formula  symmetry  case  method  remark  result  expt.
tetragonal ZnMgSe2  P4/mmm, tetragonal  -  DFT-PBE  -  calculated bandgap energy 0.00 eV  -
monoclinic SnZrN2Cl2  C2/m, monoclinic  nanosheet, number of layers: 2  PBE+D3(BJ)  -  average nearest-neighbour interatomic distance 2.312 angstrom; z_max − z_min of the atomic positions 15.92 angstrom; mean interlayer distance 9.448 angstrom  -
(001)-oriented rock-salt BiLu surface  Fm-3m, cubic  12.3 Å thick  vdW-DF-cx  -  DOS near E_F (about ±0.2 eV) 0.147 states/eV per atom  -
NiO  R-3m  neutral H interstitial, 28-atom cell  DFT-PBEsol  doubtful: the moment doesn't fit the electron count, so bands are partly filled on this k-mesh  total magnetic moment per cell 0.803 μB; largest atomic spin magnetic moment 1.261 μB  -
monoclinic ReLi5O6  C2/m, monoclinic  -  SevenNet-0 (machine-learned potential)  -  V/N 9.0 Å^3/atom  volume = 8.70 Å³/atom (diffraction)
Ni3Zn3Ge2  Pmm2  -  DFT (LDA)  doubtful: it includes the strain energy of another functional's geometry  formation energy per atom -0.12 eV atom⁻¹  -
(100)-oriented tetragonal HfO2 surface  -  12.4 Å thick  HSE06@PBE  -  calculated bandgap energy 5.22 eV  bulk HfO2 (amorphous): band gap = 5.7 eV (electron energy loss spectroscopy)
In4AlP3As2  Cm  (010) surface, 6.2 Å film  HSE06@PBE  -  electron affinity 4.50 eV  -
(010)-oriented orthorhombic CoTe2 surface  Pnnm, orthorhombic  12.4 Å thick  DFT-PBEsol  -  average nearest-neighbour interatomic distance 2.475 angstrom; distance between the top and bottom atomic planes of the slab 11.20 angstrom; minimum atomic pair distance r_min 2.392 angstrom  -
Mo2SSe3  P3m1  neutral S interstitial, 24-atom cell, from the pure elements  PBE+D3(BJ)  -  formation energy 2.56 eV  -
(010)-oriented monoclinic AlGaSe3 surface  Cc, monoclinic  10.3 Å thick  DFT-PBEsol  doubtful: it includes the strain energy of another functional's geometry  specific surface energy 0.39 J/m^2  -
Ag  Fm-3m  -  DFT-PBEsol  -  V/N 16.6 Å^3/atom  volume = 17.06 Å³/atom (diffraction)
orthorhombic ZrHf3O8  Amm2, orthorhombic  neutral oxygen monovacancy (site 1 of 6), 24-atom cell, chemical potentials of the pure elements  DFT-r2SCAN  -  formation energy 6.54 eV  -
MgGa3  P63/mmc  Pb substituting for Mg, 1 in 6  AM05  doubtful: it includes the strain energy of another functional's geometry  substitutional energy 1.12 eV  -
KSnAs  P63mc  (10-10) surface, 7.1 Å film  PET-MAD-S 1.6 (machine-learned potential)  -  specific surface energy 0.64 J/m^2  -
(010)-oriented ZrGa2-type Al2Ti surface  -  12.0 Å thick  SevenNet-l3i5 (machine-learned potential)  -  specific surface energy 1.45 J/m^2  -